First-principles data

Crystal & Symmetry & System & Theory & Remark & Result & experiment \\
\hline
PTO & P2$_{1}$/m, No. 11 & +1.5% (100) biaxial strain & DFT-PBEsol & without LO-TO splitting & maximum zone-center phonon frequency (no LO-TO splitting) 795 cm-1 & unstrained PbTiO3 (tetragonal perovskite, P4mm): highest zone-centre phonon = 626.8 cm⁻¹ (ceramic, 300 K, unpolarised Raman) \\
Sc$_{2}$SiSe & R-3m, No. 166 & - & DFT-PBEsol & - & in-plane ρλ product 25.14 10⁻¹⁶ Ω m²; (ρλ)_c 42.21 10⁻¹⁶ Ω m² & - \\